Simulation summary

Q: What does r²SCAN give for Y2Sc3Ru4 (I4/mmm)?
A: The specific surface energy of the easiest face in its most favourable termination is 0.68 J/m² and the Φ (lowest-energy face, lowest-energy termination) is 2.83 eV.

Task: estimate the r²SCAN result for the (001) surface of MnRhPdIn (P21/m).
Answer: work function Φ 4.62 eV

Task: estimate the r²SCAN result for CaMgAl (Imma).
Answer: computed bandgap 0.00 eV

Q: What does r²SCAN give for LiB11C3 (Ima2)?
A: The magnetization M is 0.00 μ_B/atom.

Task: estimate the r²SCAN result for the (112) surface of GaAlSb2 (P-4m2).
Answer: adsorption energy of the undissociated NH3 molecule with the r²SCAN meta-GGA -1.45 eV

Q: What does r²SCANh give for BeZrN2 (P3m1)?
A: The magnetization M is 0.00 μ_B/atom.

Q: What does RPBE give for the (1 0 4) face of Fe3CoAl4 (P4/mmm)?
A: The E_ads(O) from RPBE is -1.11 eV, the E_ads(C) from RPBE is 1.57 eV and the RPBE adsorption energy difference E_ads(C) − E_ads(O) is 2.68 eV.

Task: estimate the the study of adsorption in HSE06 (starting from r²SCAN+rVV10's structures) result for the (1 1 0) face of half-Heusler HfCoSb (F-43m) (slab: large).
Answer: adsorption energy E_ads of NH3 calculated with the HSE06 hybrid functional -1.19 eV

Task: estimate the r²SCAN+rVV10 result for SrGe2 (P6_3mc).
Answer: cell volume per atom 25.7 Å^3/atom
In the lab, SrGe2 (P-3m1) shows a volume of 25.11 Å³/atom (diffraction).

Q: What does HSE give for K2Sr2NiAs2S2 (Cmcm)?
A: The computed bandgap is 1.67 eV.

Q: What does r²SCAN+rVV10 give for Ba2Sb (I4/mmm)?
A: The crystallographic density Dx is 5.15 g cm⁻³, the E_hull (compound itself excluded from the hull) is 22 meV/atom, the energy of cohesion is 3.52 eV/atom and the Fermi-level density of states is 0.45 per eV per atom.
As measured, it has a density of 5.23 g/cm³ (La2Sb type, X-ray diffraction).

Q: What does r²SCAN give for the (1 0 -3) face of Ti3O5 (C2/m)?
A: The specific surface energy is 0.98 J/m².